DFT results

r²SCAN predicts that the (001) facet of monoclinic Pt3Pd2 (space group C2/m) (thickness t = 13.1 Å) has a calculated bandgap energy of 0.00 eV.

GGA-PBE gives the (010) facet of monoclinic InGaPAs (space group Cm) (thickness t = 6.2 Å) an electron affinity (EA) of 4.30 eV.

PBE+D3(BJ) gives the (10-10) surface of wurtzite InAs (space group P63mc) (11.2 Å film) a VBM depth below vacuum of 4.84 eV. Experimentally, InAs (F-43m) has an ionisation energy of 5.42 eV.

GGA-PBEsol gives a neutral Sb-on-Na antisite in cubic Na3SbSe4 (space group I-43m) (32-atom cell, from the pure elements) an energy of formation of 2.25 eV.

PBE+rVV10L gives a (100) surface slab of CoPt2Ni3 (thickness ≈ 13 Å, indices referred to the ordered cell, Pd substituted for the outermost Pt) a net magnetization of 0.78 μB per atom.

LAK predicts that a neutral silicon vacancy defect (Vac(Si)) (next to 3 Ge and 1 Si) in trigonal ordered Si0.5Ge0.375Sn0.125 (space group P3m1) (32-atom cell, μ_i = μ_i(pure element)) (remark: doubtful: it includes the strain energy of another functional's geometry) has an energy of formation of 2.86 eV.

PBE+D3(BJ) gives K12C2TeSe (space group P2/m) a near-Fermi-level density of states (DOS, window half-width ≈ 0.4 eV) of 0.623 states/eV per atom.

PBEsol+D3(BJ) predicts that a tin substitutional on aluminum (Sn(Al)) (next to 1 Ga and 3 Se) in a sheet of Al2InGaTeSe3 (sublattice concentration 1/8) (remark: doubtful: it includes the strain energy of another functional's geometry) has a substitution energy of 1.47 eV.

GGA-PBE predicts that a nitrogen substitutional on oxygen (N(O)) (next to 2 Zr) in tetragonal ordered Hf0.5Zr0.5O2 (space group P-4m2) (sublattice concentration 1/16) (remark: doubtful) has a highest spin magnetic moment among all atomic sites of 0.430 Bohr magnetons.

MACE-MPA-0 (machine-learned potential) predicts that monoclinic W2MoSi6 (space group C2/m) has a lowest Γ-point phonon frequency excluding acoustic modes (imaginary reported as negative) of 134.4 1/cm.

GGA-PBEsol gives zinc-blende CdS (space group F-43m) a calculated bandgap energy of 0.98 eV. When CdS (F-43m) is measured, the band gap is 2.42 eV (sphalerite, 298 K).

vdW-DF predicts that a neutral S vacancy (site 3 of 3) in WVS3Se (space group P3m1) (24-atom cell, from the pure elements) (remark: doubtful: it includes the strain energy of another functional's geometry) has an energy of formation of 1.68 eV.

GGA-PBE predicts that the (001) facet of orthorhombic SrAg2Hg (space group Cmcm) (thickness t = 15.1 Å) has a workfunction of 3.67 eV.

GGA-PBEsol gives triclinic Ga6AlInO12 (space group P1) a ΔH_f of -1.99 eV atom⁻¹.

PBE+D3 predicts that a neutral P vacancy (site 2 of 4) in Al3GaP4 (space group Cm) (32-atom cell, from the pure elements) (remark: doubtful: it includes the strain energy of another functional's geometry) has an energy of formation of 3.74 eV.

GGA-PBE gives tetragonal In2GaSb3 (space group I-4m2) a stiffness matrix element C44 of 26.59 GPa, a Poisson's ratio (Hill) of 0.272, a Vickers hardness predicted by an empirical model of 3.156 GPa, a longitudinal sound velocity v_l (polycrystalline) of 3.528 km s⁻¹, a transverse elastic wave velocity in the polycrystal of 1.975 km s⁻¹ and a Debye temperature derived from elastic moduli of 201.4 K.

PET-OMAD-S (machine-learned potential) gives the (10-10) facet of hexagonal ordered Ge0.75Si0.25 (space group P6_3mc) (H-capped slab of thickness 13.7 Å) a surface energy γ relative to the bulk crystal and gas-phase H2 of 0.241 J/m^2.

rigid-ion Morse (force field) predicts that orthorhombic ZrTiGe2O8 (space group Immm) has a G_H of 135.0 GPa, a modulus of elasticity (Hill average) of 345.8 GPa and an energy of mixing ΔE_mix (reference states: TiGeO4 and ZrGeO4, both in space group Cmmm) of 13.37 meV atom⁻¹.

GGA-PBEsol gives the (11-20) facet of hexagonal La2AgCuSi2 (space group P-6m2) (thickness t = 4.2 Å) a surface energy σ of 1.25 J/m^2.

HSE06@PBE predicts that the (110) surface of RbCl (space group Pm-3m) (16.5 Å film) has a calculated direct band gap of 5.575 eV. When bulk RbCl (NaCl type, Fm-3m) is measured, the band gap is 8.2 eV.

GGA-PBEsol predicts that the (010) surface of YZrPt2 (space group Amm2) (3.5 Å film) has a calculated bandgap energy of 0.00 eV.

RPBE gives the (11-20) surface of AlB2-type ZrB2 (space group P6/mmm) (6.3 Å film) (remark: doubtful: the k-mesh, or the interpolation on it, may be too coarse) a near-Fermi-level density of states (DOS, window half-width ≈ 0.2 eV) of 0.367 states/eV per atom.

GGA-PBEsol predicts that a mercury substitutional on aluminum (Hg(Al)) in monoclinic AlAsN2O (space group Cc) (sublattice concentration 1/6) has a lattice parameter along the a axis of 9.515 Å, a cell parameter along the b axis of 5.831 Å, a cell length c of 5.081 Å, a mean distance between the dopant and its 4 nearest neighbours of 2.187 Å and a lattice volume change on a per-atom basis of 2.424 %.

GGA-PBE predicts that a neutral zinc vacancy defect (Vac(Zn)) (site 3 of 5) in monoclinic zinc sulphide (space group Cm) (30 atoms/cell) has a calculated largest energy gap near the Fermi level of 1.915 eV and a calculated highest occupied to lowest unoccupied eigenvalue gap of 0.000 eV. As measured, undoped ZnS (β, F-43m) has a band gap of 3.6 eV (0 K).

GGA-PBE gives zinc-blende cadmium selenide (space group F-43m) a volume per atom of 29.8 Å³ per atom. Experimentally, CdSe (P63mc) has a volume of 28.05 Å³/atom (diffraction).

PET-MAD-S 1.6 (machine-learned potential) predicts that rhombohedral NaTiAsCl (space group R3m) has a lowest Γ-point phonon frequency excluding acoustic modes (imaginary reported as negative) of 113.4 1/cm.

GGA-PBEsol gives briartite (Cu2FeGeS4) (remark: not the ground state) a near-Fermi-level density of states (DOS, window half-width ≈ 0.4 eV) of 0.358 states/eV per atom, a spin polarisation in the vicinity of the Fermi level of -53.31 % and a highest spin magnetic moment among all atomic sites of 3.097 Bohr magnetons. Experiment gives it an ordered moment of 3.5 μB (for Fe, 4.2 K, powder neutron diffraction).

LDA predicts that the (100) surface of Cd2SSe (space group Pmn21) (8.3 Å film) has a VBM depth below vacuum of 6.10 eV.

GGA-PBE gives a neutral scandium vacancy defect (Vac(Sc)) in trigonal YScAlN3 (space group P3m1) (24 atoms/cell) a mean radial displacement of the defect's first coordination shell (positive outward) of 0.124 Å and a largest displacement magnitude among host-lattice atoms of 0.168 Å.

optB86b-vdW predicts that a neutral selenium vacancy defect (Vac(Se)) in orthorhombic Pb3S2Se (space group Immm) (30 atoms/cell) has a calculated largest energy gap near the Fermi level of 0.231 eV and a calculated highest occupied to lowest unoccupied eigenvalue gap of 0.231 eV.

GGA-PBEsol predicts that the (11-20) facet of hexagonal ordered Ta0.5Nb0.5C (space group P-6m2) (thickness t = 5.5 Å) has a surface energy σ of 2.31 J/m^2.

revPBE gives the (11-20) surface of BeGeAs2 (space group R3m) (3.8 Å film) a VBM depth below vacuum of 5.13 eV.